Computed values

Compound; Space group; System; Theory; Volume [Å³ per atom]; experiment
PdPt; Imm2, orthorhombic; -; EAM (force field); 14.8; -
Ge3Si13; Cm, monoclinic; biaxial ε∥ = -0.8%, (001) plane; PET-OMAD-S (machine-learned potential); 20.3; -
Pb2Zr2N3F3; Pmmm; at 15 GPa; PET-OMat-S (machine-learned potential); 13.9; -
In3N2Sb; I-4m2; -; LDA; 20.2; -
Li2CaTa2O7; I4/mmm, tetragonal; -; PBEsol; 11.7; -
Zn3SSeTe; P3m1, trigonal; biaxial ε∥ = +1.5%, (0001) plane; Stillinger-Weber (force field); 24.3; -
GaB2N2P; P3m1, trigonal; 16 GPa; PBEsol; 9.0; -
GeSiO4; Cmmm, orthorhombic; biaxial ε∥ = +2%, (100) plane; PET-MAD-S 1.6+D3(BJ) (machine-learned potential); 8.8; -
Cs2LiCo3F12; C2/m, monoclinic; -; PBE+U; 15.6; -
Ag2Cu2PF; P4mm, tetragonal; -; r2SCAN; 15.6; -
zinc-blende SiC; -; biaxial ε∥ = -1%, (001) plane; SCAN; 10.2; unstrained SiC (F-43m): volume 10.35 Å³/atom (diffraction)
α-Mg2SiO4; -; +0.8% axial strain in the [100] direction; SevenNet-0 (machine-learned potential); 10.8; unstrained Mg2SiO4 (Pnma): volume 10.31 Å³/atom (77 K, diffraction)
Sb2S3; R-3m, rhombohedral; -; r2SCAN+D4; 24.4; Sb2S3 (Pnma): volume 24.37 Å³/atom (diffraction)
beta-cristobalite SiO2; I-42d, tetragonal; biaxial ε∥ = +1%, (001) plane; Vashishta (force field); 14.7; unstrained SiO2 (P3221): volume 12.56 Å³/atom (298 K, diffraction)
ReSSe; P63mc; -; PBE+D3(BJ); 17.9; -
B2 FeAl; -; -; CHGNet 0.3.0 (machine-learned potential); 11.8; volume 12.32 Å³/atom (diffraction)
Si5C2Ge3; I-4m2, tetragonal; -; PET-OMAD-S (machine-learned potential); 16.1; -
In2TaVO8; Amm2, orthorhombic; +1.2% axial strain in the [010] direction; PBEsol; 14.2; -
GaB12C2; R-3m; -; PET-OMAD-S (machine-learned potential); 7.8; -
InBAs2; R3m, rhombohedral; -; PET-OMAD-S (machine-learned potential); 20.3; -
SnSi2O6; C2; -; PET-OMat-S (machine-learned potential); 14.9; -
cubic perovskite BaMoO3; Pm-3m; -; PBE; 13.4; -
Al4N3As; Pmm2; -; PET-OMAD-S (machine-learned potential); 12.7; -
PbTiO3; Amm2, orthorhombic; -; MS2; 12.2; PbTiO3 (P4mm): volume 12.62 Å³/atom (298 K, diffraction)
VO2; I4/mmm, tetragonal; biaxial ε∥ = -0.5%, (100) plane; PBEsol; 23.1; unstrained VO2 (P21/c): volume 9.79 Å³/atom (diffraction)
Dy2Ni2SiGe2; Cmcm, orthorhombic; -; PBE; 17.2; -
MoRe2O9; P4/mmm, tetragonal; biaxial ε∥ = -2%, (100) plane; PBEsol; 12.9; -
TaNbRu5Rh; Pmm2, orthorhombic; -; PET-OMat-S (machine-learned potential); 14.8; -
InGa4AlAs6; R3, rhombohedral; -; r2SCAN+D4; 23.4; -
BaCaTi2O6; P4/mmm, tetragonal; biaxial ε∥ = -1.6%, (110) plane; PBE; 12.0; -
InGaO3; R3c, rhombohedral; biaxial ε∥ = +3%, (0001) plane; PBEsol; 11.4; unstrained InGaO3 (P63/mmc): volume 11.42 Å³/atom (diffraction)
AgCuBr2; P3m1, trigonal; biaxial ε∥ = +0.5%, (0001) plane; GFN1-xTB (tight binding); 27.8; -